Simulation summary

1. Li2Cd2PAs (R3m), on the lattice of Li2Cd2PSb: HSE06 computed E_gap 0.6 eV
2. rhombohedral Au4 Ni3 Pt1 (R-3m): PBEsol+DMFT computed E_gap 0.0 eV
3. LaNbS4 (C2/c): GW (G0W0 from HSE06) computed E_gap 1.3 eV
4. tetragonal Ca1 Pb1 Rh2 Tl1 (I4mm), 5 GPa: r2SCAN computed E_gap 0.0 eV
5. trigonal N1 O1 P1 Th2 (P3m1): LDA computed E_gap 1.2 eV
6. Sr4ZrPb3O12 (P-1): PBEsol computed E_gap 1.4 eV
7. tetragonal Au3 Pd1 Zn4 (P4/mmm): HISS computed E_gap 0.0 eV
8. CdI2-type NiTe2: HSE06 computed E_gap 0.0 eV; vs observed: band gap 0 eV (a metal, no gap)
9. orthorhombic N2 V1 Zr1 (Pmma): HISS computed E_gap 0.0 eV
10. rhombohedral Ge1 Si1 (R3): HSE06 computed E_gap 0.0 eV; vs observed: Si0.5Ge0.5 (alloy, amorphous): optical gap 1.43 eV (film, hydrogenated a-Si,Ge:H, about 50 at.% Ge, magnetron sputtered, Tauc plot)
11. TaNbN2 (Pmc21): r²SCAN+rVV10 computed E_gap 0.0 eV
12. orthorhombic Al1 As1 In1 Sb1 (Pmm2), biaxial ε∥ = -2.4%, (100) plane: AK13 computed E_gap 1.3 eV
13. monoclinic Mg2 O6 Ti1 Zr1 (C2/m): AM05 computed E_gap 2.2 eV
14. orthorhombic Co2 N1 (Pnnm), +3.6% shear, axes [001] and [100]: HSE06 computed E_gap 0.0 eV
15. tetragonal Fe1 Ru1 Si2 (P4/mmm): HSE12 computed E_gap 0.0 eV
16. hexagonal Hg1 Pb5 Se4 Te2 (P-6m2): HSE06 computed E_gap 0.3 eV
17. trigonal Ge1 Na1 P1 (P3m1): r²SCAN-L computed E_gap 0.9 eV
18. monoclinic S5 Te1 V2 W1 (Cm), cell parameters taken from WMo2S5Te: r2SCAN computed E_gap 0.0 eV
19. rhombohedral Ca2 I1 Sb1 (R-3m): M11 computed E_gap 6.0 eV
20. orthorhombic Pb3 Sr1 Te4 (Cmmm): r2SCAN computed E_gap 1.3 eV
21. tetragonal Au1 O4 Re1 (I-4): HSE06 computed E_gap 2.5 eV
22. monoclinic As1 P3 Sn4 Sr4 (Cm): r2SCAN computed E_gap 0.0 eV
23. trigonal Al3 In1 P2 Sb2 (P3m1): MGGAC computed E_gap 1.2 eV
24. HgZnSTe (I212121): HSE06 computed E_gap 1.2 eV
25. tetragonal Ag1 Cs1 Mg1 Te2 (I-4m2), uniaxially strained by +3% along [100]: B3LYP computed E_gap 2.8 eV
26. cubic Ir1 La2 Rh1 (Fm-3m): LDA computed E_gap 0.0 eV
27. tetragonal Al4 Mo1 (I4/m): HSE06 computed E_gap 0.0 eV
28. Zr2CS MAX phase, biaxial ε∥ = +3%, (10-10) plane: HSE06 computed E_gap 0.0 eV; vs observed: unstrained Zr2CS (211 MAX phase, hexagonal, P63/mmc): band gap 0 eV (metallic, no gap)
29. tetragonal Co1 Ta3 (P4/mmm): revTPSS computed E_gap 0.0 eV
30. hexagonal C1 In1 Ta1 W1 (P-6m2): AM05 computed E_gap 0.0 eV
31. ScTiAuGa (P4mm): vdW-DF computed E_gap 0.0 eV
32. MgCd2WO6 (R3), at 7.5 GPa: HSE06 computed E_gap 4.1 eV